Computed values

Within PET-OMAD-S (machine-learned potential), monoclinic Ag₂CaCl₄ [C2/m, monoclinic] is found to have a volume of 25.0 Å³ per atom.
tetragonal CdSe₂Zn [P4/mmm, tetragonal] was studied in N12, where its elastic constant C13 equals 47.37 GPa, its elastic constant C33 equals 105.1 GPa, its elastic constant C44 equals 29.32 GPa, its Poisson's ratio (Hill average) equals 0.311, its longitudinal speed of sound in a polycrystal equals 3.968 km/s and its transverse speed of sound in a polycrystal equals 2.079 km/s.
Within rigid-ion Morse (force field), monoclinic CaNi₄O₈Sr₃ [Pm, monoclinic] is found to have a shear modulus (Hill average) of 53.38 GPa, a Young's modulus (Hill average) of 137.7 GPa, a Poisson's ratio (Hill average) of 0.289, a longitudinal speed of sound in a polycrystal of 5.779 km/s, a transverse speed of sound in a polycrystal of 3.145 km/s and an elastic Debye temperature of 446.5 K.
Within PBEsol, hexagonal AlPt₂SiZn₄ [P6̄m2, hexagonal] is found to have a volume of 15.1 Å³ per atom.
orthorhombic Mg₃Se₂Te [Immm, orthorhombic] was studied in TPSS, where its hole mass (harmonic mean over directions) equals 0.482 m_e and its median energy of the optical transitions equals 5.166 eV.
rhombohedral F₆InZn [R3̄, rhombohedral] (uniaxially strained by +1.2% along [0001]) was studied in r2SCAN, where its density of states within about 0.2 eV of the Fermi level equals 0.977 states/eV per atom, its energy relative to the unstrained cell equals 0.521 meV/atom and its uniaxial stress, positive in tension equals 0.570 GPa.
Within r²SCAN+rVV10, SnMoS2Se2 [Pm] (at 4 GPa) is found to have a lattice constant a of 5.461 Å, a lattice constant b of 3.476 Å, a lattice constant c of 6.570 Å, a density of 5.820 g/cm³ and a mean distance to the nearest neighbour of 2.468 Å.
Within r2SCAN, cubic Al₄Ni₃Pt [Im3̄m, cubic] is found to have a density of states within about 0.2 eV of the Fermi level of 0.386 states/eV per atom, a shear modulus (Hill average) of 67.94 GPa, a Young's modulus (Hill average) of 181.3 GPa, an elastic constant C11 of 219.0 GPa, an elastic constant C12 of 164.3 GPa and an elastic constant C44 of 122.8 GPa.
Within r2SCAN, trigonal CuInNi₂Sn₄ [P3̄m1, trigonal] is found to have a volume of 19.8 Å³ per atom.
orthorhombic Ag₅AlCaGa [Cmcm, orthorhombic] was studied in PBEsol, where its density of states within about 0.4 eV of the Fermi level equals 0.313 states/eV per atom.
Within PBEsol, cubic Ga₄V [Im3̄m, cubic] is found to have a density of states within about 0.4 eV of the Fermi level of 0.840 states/eV per atom, a spin polarisation near the Fermi level of -16.43 % and a largest spin moment on one atom of 0.469 μB.
Within rVV10, monoclinic AsFO [Cc, monoclinic] is found to have an electron effective mass of 0.75 electron masses.
orthorhombic perovskite potassium niobium oxide (at p = 2.5 GPa) was studied in HSE06, where its volume equals 12.7 Å³ per atom. Experiment gives KNbO3 (Amm2) at ambient pressure a volume of 12.94 Å³/atom (diffraction).
Co5Al6 [Immm] (+1.6% uniaxial strain along [100], other dimensions held) was studied in PET-OMat-S (machine-learned potential), where its energy relative to the unstrained cell equals 2.990 meV/atom and its uniaxial stress, positive in tension equals 4.695 GPa.
Within r2SCAN, rhombohedral Co₆Fe₂NiSc₃ [R3̄m, rhombohedral] is found to have a theoretical band gap of 0.00 eV.
Within GW (G0W0@r²SCAN), monoclinic C₄H₁₀F₄GeS₂ [P2₁/c, monoclinic] (at p = 6 GPa) is found to have a theoretical smallest direct gap of 7.500 eV.
Within LDA, Al7N3P3As [Imm2] (remark: doubtful: the gap is so narrow that the bands may be crossed or inverted) is found to have a theoretical smallest direct gap of 0.319 eV.
triclinic C₇H₆FN₃O₄S₂ [P1, triclinic] was studied in B1WC, where its theoretical band gap equals 4.66 eV.
Within MACE-MPA-0+D3(BJ) (machine-learned potential), orthorhombic ClF₃Ge [Cmc2₁, orthorhombic] (at p = 4 GPa) is found to have a volume of 16.2 Å³ per atom.
tetragonal Si₂Ti₂V [P4/mbm, tetragonal] was studied in LDA (VWN), where its density of states within about 0.2 eV of the Fermi level equals 0.564 states/eV per atom.
hexagonal Ge₂Mn₆P [P6̄2m, hexagonal] (spin-restricted) was studied in PBEsol (remark: doubtful), where its density of states within about 0.2 eV of the Fermi level equals 1.404 states/eV per atom.
Within PBEsol, hexagonal CrS (chromium monosulfide) [P6₃/mmc, hexagonal] (-1.2% equibiaxial strain in (0001)) is found to have a density of states within about 0.2 eV of the Fermi level of 0.731 states/eV per atom, a mean Fermi velocity of 2.742 10⁵ m/s, a largest spin moment on one atom of 2.265 μB, a magnetocrystalline anisotropy (positive for an easy axis) of -0.034 meV/atom, a magnetocrystalline anisotropy per volume (positive for an easy axis) of -0.412 MJ/m³ and an orbital moment of the most magnetic element of -0.020 μB. Experiment gives unstrained CrS (C2/c) an ordered moment of 3.4 μB (for Cr, 77 K).
trigonal CrGaIr [P3m1, trigonal] was studied in PBEsol (remark: doubtful), where its transverse speed of sound in a polycrystal equals 2.245 km/s and its elastic Debye temperature equals 317.4 K.
ZrTi3Co2Si2 [Pm] (on the lattice of ZrTi3Co2Ge2) was studied in LDA, where its density of states within about 0.2 eV of the Fermi level equals 1.029 states/eV per atom.